Calculated properties

GGA-PBE predicts that ordered HgS0.125Se0.125Te0.75 in Pmm2 has an enthalpy of formation of -0.1 eV atom⁻¹.

r²SCAN predicts that the (110) surface of cubic SrF2 in Fm-3m (12.2 Å film) has a computed E_g^dir of 6.337 eV.

GGA-PBEsol gives the (100) face of ThSb2 (thorium antimonide) in P4/nmm (4.4 Å thick film) a density of states within about 0.2 eV of the Fermi energy of 0.532 states/eV per atom.

r²SCAN predicts that Zr_Y (site 3 of 3) in Y3Sc4N7 (yttrium scandium nitride) in R3m (sublattice concentration 1/9) has a computed largest eigenvalue gap in the neighborhood of the Fermi level of 0.374 eV and a computed energy separation between the highest filled and lowest empty states of 0.000 eV.

GGA-PBE gives the (100) face of Sc5InN6 (scandium indium nitride) in C2/m (14.4 Å thick film) a computed band gap E_g of 0.2 eV.

GGA-PBEsol gives the (110) face of fcc Ti (11.5 Å thick film) a surface formation energy of 2.1 J m-2. Measurements on Ti (P63/mmc) find a mean surface energy of 1.7 J/m².

GGA-PBEsol gives ordered Cd0.5Hg0.5Se in P3m1 an a-axis lattice constant of 4.329 Å, a length of lattice vector c of 7.065 Å, a volumetric mass density of 6.819 g cm⁻³, an avg. NN distance r_NN of 2.647 Å and a mean bond length at the Se site for 4-fold coordination of 2.651 Å.

GGA-PBE predicts that the (11-20) surface of InAlPAs in R3m (8.1 Å film) has a computed band gap E_g of 1.3 eV.

GGA-PBEsol predicts that LiCdC12 in P6/mmm has a density of states within about 0.4 eV of the Fermi energy of 0.131 states/eV per atom.

PET-MAD-S 1.6 (machine-learned potential) predicts that neutral Ti_In in Ti2InC (titanium indium carbide) in P63/mmc (relative to the pure elements, supercell of 32 atoms) has an energy of formation of 1.1 eV.

GGA-PBE gives ordered Ta0.5Nb0.5P in C2 an enthalpy of formation of -1.0 eV atom⁻¹.

r²SCAN predicts that Sn5SiC6 in P31m has an enthalpy of formation of 0.5 eV atom⁻¹.

r²SCAN gives LaRu2As2 in I4/mmm a computed band gap E_g of 0.0 eV. Experiment gives it a band gap of 0 eV (a metal, no gap).

GGA-PBE gives Nb2CO in R-3m (remark: without LO-TO splitting) a highest Γ-point phonon frequency of 730 cm⁻¹.

GGA-PBE predicts that Ba2Sn5Ge in Amm2 (remark: doubtful: it includes the strain energy of another functional's geometry) has an enthalpy of mixing ΔH_mix from the P63/mmc end members BaSn3 and BaGe3 of 19.75 meV/atom.

GGA-PBEsol predicts that F_O in rutile-type ZrO2 in P42/mnm (sublattice concentration 1/16) has an energy of substitution of 1.1 eV.

HSE06@PBE gives a 2D sheet of monoclinic GeAs in C2/m (1-layer-thick film) a computed E_g^dir of 2.227 eV. In experiments on bulk GeAs (monoclinic layered, C2/m), the band gap is 0.8 eV (single crystal, 77 K, scanning tunnelling spectroscopy).

r²SCAN gives the (110) face of ordered RbCl0.5I0.5 in P4/mmm (11.7 Å thick film) a VBM depth below vacuum of 5.5 eV.

MACE-MPA-0 (machine-learned potential) gives BaTiTe3 (barium titanium telluride) in P63/mmc a volume of 32 Å3/atom.

r²SCAN gives the (110) surface of GeSiO4 in C2221 (15.0 Å film) an electron affinity of 3.6 eV.

PET-OMAD-S (machine-learned potential) predicts that ordered CdTe0.25Se0.75 in P-43m has a shear modulus (VRH average) of 14.20 GPa, a VRH-averaged elastic modulus E of 38.74 GPa, an enthalpy of mixing ΔH_mix from the F-43m end members CdTe and CdSe of 10.82 meV/atom, a ν_H of 0.364, a speed of sound (longitudinal, polycrystalline) of 3.412 km s⁻¹ and a polycrystalline transverse sound velocity of 1.577 km s⁻¹.

PBE+D3(BJ) gives a 2D sheet of ordered Ge0.5Si0.5CrTe3 in R3 (1-layer-thick film) a highest spin moment of any atom of 3.026 μ_B.

HSE06 gives BAlN2 in P3m1 a computed E_g^dir of 6.429 eV.

GGA-PBEsol predicts that neutral V_Zn in ordered Cd0.5Zn0.5S0.5Se0.5 in R3m (28 atoms per supercell) (remark: doubtful: the moment doesn't fit the electron count, so bands are partly filled on this k-mesh) has a total spin moment m_s of the cell of 0.990 μ_B and a highest spin moment of any atom of 0.081 μ_B.

GGA-PBEsol gives neutral Se_Ga (next to 1 Al, 2 S and 1 Se) in a sheet of AlGa5Se3S3 (36 atoms per supercell) (remark: doubtful) a VBM depth below vacuum of 5.6 eV.

LDA predicts that Cl_C (next to 6 Ti) in NbTi3C4 (niobium titanium carbide) in R-3m (sublattice concentration 1/16) has a density of states within about 0.4 eV of the Fermi energy of 0.310 states/eV per atom.

GGA-PBEsol gives the (111) surface of Au3Cu in Pm-3m (6.9 Å film) an avg. NN distance r_NN of 2.747 Å, a vertical distance between the film's topmost and bottommost nuclei of 4.646 Å and a minimum atomic pair distance r_min of 2.708 Å.

GGA-PBEsol gives ScBi3O4Se2 in Amm2 a volumetric mass density of 8.524 g cm⁻³, an avg. NN distance r_NN of 2.361 Å, an a-axis lattice constant of 5.392 Å, a lattice constant b of 5.387 Å, a length of lattice vector c of 11.99 Å and a mean bond length at the Bi site for 4-fold coordination of 2.311 Å.

MACE-MPA-0 (machine-learned potential) gives the (110) face of gamma TiAl (11.9 Å thick film) a surface formation energy of 1.6 J m-2.

HSE03 gives Ge_Ga in ordered Ga0.5Al1.5O3 in R3 (sublattice concentration 1/4) a computed largest eigenvalue gap in the neighborhood of the Fermi level of 4.109 eV, a computed energy separation between the highest filled and lowest empty states of 1.106 eV, a total spin moment m_s of the cell of 1 μ_B and a highest spin moment of any atom of 0.222 μ_B. When Ga0.5Al1.5O3 (alloy, R-3c) is measured, the band gap is 7.88 eV (film, XPS energy-loss onset).

PET-OMat-S (machine-learned potential) predicts that CoRu intermetallic in P4/mmm has a volume of 12 Å3/atom.

rev-vdW-DF2 predicts that a 2D sheet of SnBiSbTe4 in P21/m (2 layers thick) has a VBM depth below vacuum of 5.0 eV.